- oxide argyrodite Li6O5PBr: HSE calculated band gap 7.06 eV
- rhombohedral LuSbO3 (R-3): HSE calculated band gap 4.19 eV
- tetragonal KReO6C (I-4): HSE calculated band gap 6.21 eV
- rhombohedral GaPSe3 (R-3): HSE06+D3 calculated band gap 2.50 eV
- tetragonal PdCs2Br4 (P4/mmm): DD-r2SCANH with spin-orbit coupling calculated band gap 4.40 eV
- β-cristobalite SiO2 (Fd-3m): HSE calculated band gap 7.16 eV [experimental value: SiO2 (P3221): optical gap = 8.5 eV (the onset of absorption, not the exciton's peak, at 80 K, by optical absorption, on a single crystal)]
- tetragonal NbLuO4 (I4_1/amd): HSE calculated band gap 5.74 eV
- RbNa2Nb3O9 (Pmc21): DD-r2SCANH with spin-orbit coupling calculated band gap 4.20 eV
- tetragonal MoNbAgO6 (P-42_1m): PBE0 calculated band gap 4.27 eV
- PdCl2 (C2/m): HSE calculated band gap 2.21 eV
- Ba5O4(O2) (Cm): HSE calculated band gap 3.51 eV
- monoclinic NaSi5BO12 (P2_1): r2SCAN+rVV10 calculated band gap 6.17 eV